{"formula": "L10 FeNi", "case": "at 6 GPa", "xc": "PBE", "net magnetic moment [μB/atom]": 1.61, "observed": "Fe0.5Ni0.5 (alloy, Fm-3m) at ambient pressure: saturation moment per atom 1.69 μB (experimental value quoted from Swartzendruber et al.)"}
{"formula": "TaBiCa₂O₆", "sg": "P4/mmm", "xc": "r2SCAN", "volume [Å³/atom]": 14.9}
{"formula": "PtSeTe", "sg": "P3m1", "case": "+2.4% uniaxial strain along [11-20], other dimensions held", "xc": "PBEsol", "density of states within about 0.2 eV of the Fermi level [states/eV per atom]": 0.333, "energy relative to the unstrained cell [meV/atom]": 6.587, "uniaxial stress, positive in tension [GPa]": 4.024}
{"formula": "β-GaS", "case": "+2% biaxial strain in the (0001) plane, other dimensions held", "xc": "PBE+D3(BJ)", "lowest optical phonon at the zone centre (negative if imaginary) [cm⁻¹]": 21.30}
{"formula": "bcc Ru", "xc": "CHGNet 0.3.0 (machine-learned potential)", "volume [Å³/atom]": 14.3, "observed": "Ru (P63/mmc): volume 13.55 Å³/atom (diffraction)"}
{"formula": "Zn₄Ni₂Ir₁₁C₆", "sg": "Pmmm", "xc": "PBE", "volume [Å³/atom]": 12.2}
{"formula": "HfSc₂CaO₆", "sg": "P4/mmm", "xc": "PBEsol", "mean electron effective mass [m_e]": 0.57}
{"formula": "MgCd2CoO4", "sg": "P3m1", "xc": "SevenNet-0 (machine-learned potential)", "remark": "not the ground state", "bulk modulus [GPa]": 97}
{"formula": "Ni2MnGa", "sg": "Fm-3m", "xc": "RPBE", "density of states within about 0.2 eV of the Fermi level [states/eV per atom]": 0.705, "mean Fermi velocity [10⁵ m/s]": 4.206, "spin polarisation near the Fermi level [%]": -35.48, "largest spin moment on one atom [μB]": 3.400, "observed": "ordered moment 3.86 μB (L2_1, for Mn)"}
{"formula": "NiPS₃", "sg": "C2/m", "case": "+5.4% shear strain between [010] and [001]", "xc": "rev-vdW-DF2", "net magnetic moment [μB/atom]": 0.00}
{"formula": "Ti₂HfSr₃O₉", "sg": "P4/mmm", "case": "+1.2% uniaxial strain along [001]", "xc": "PBEsol", "mean electron effective mass [m_e]": 0.61}
{"formula": "BiPSe₄", "sg": "Cmcm", "xc": "LAK", "formation energy [eV/atom]": -0.11}
{"formula": "NbTaCs₂O₆", "sg": "P4/mmm", "xc": "HSE06@PBE", "computed band gap [eV]": 3.11}
{"formula": "Zn₂MnS₃", "sg": "I4̄m2", "xc": "r2SCAN+rVV10", "remark": "doubtful: it includes the strain energy of another functional's geometry", "formation energy [eV/atom]": -1.07}
{"formula": "Al₂Ga₅InN₈", "sg": "I4̄m2", "case": "+1% biaxial strain in the (001) plane", "xc": "PBE0@PBE", "computed smallest direct gap [eV]": 3.497}
{"formula": "Ti₈Si₅Ge₃", "sg": "P2/m", "case": "+1% uniaxial strain along [001]", "xc": "r2SCAN", "computed band gap [eV]": 0.00}
{"formula": "Y₆AlC₂Pb", "sg": "P4/mmm", "xc": "LDA", "density [g/cm³]": 5.936, "mean distance to the nearest neighbour [Å]": 2.595, "lattice constant a [Å]": 4.802, "lattice constant c [Å]": 9.606, "mean distance from the Al site to its 12 nearest neighbours [Å]": 3.368}
{"formula": "NaI", "sg": "Fm3̄m", "xc": "r2SCAN", "remark": "without LO-TO splitting", "highest zone-center phonon frequency [cm-1]": 105, "observed": "NaI (Fm-3m): highest zone-centre phonon 115 cm⁻¹ (film, far-infrared transmission)"}
{"formula": "TiHfSe₂Te₂", "case": "sheet, +0.5% uniaxial strain along a shortest lattice vector", "xc": "PBEsol", "remark": "doubtful", "density of states within about 0.2 eV of the Fermi level [states/eV per atom]": 0.284}
{"formula": "Ni₂CuO₄", "sg": "Fd3̄m", "case": "-0.8% biaxial strain in the (001) plane", "xc": "PBEsol", "density [g/cm³]": 6.183, "mean distance to the nearest neighbour [Å]": 1.914, "shortest distance from O to its first shell of neighbours [Å]": 1.911, "longest distance from O to its first shell of neighbours [Å]": 1.934}
{"formula": "rock-salt CsI", "xc": "PBE0@PBE", "computed band gap [eV]": 5.71, "observed": "CsI (Pm-3m): band gap 6.4 eV"}
{"formula": "Sc3Al2N5", "sg": "R-3m", "xc": "PBEsol", "computed band gap [eV]": 0.20}
{"formula": "PbZnSSe", "sg": "P3m1", "xc": "HSE06@PBE", "computed smallest direct gap [eV]": 2.276}
{"formula": "LuGa₃O₆", "sg": "Cm", "xc": "PBEsol", "mean electron effective mass [m_e]": 0.27}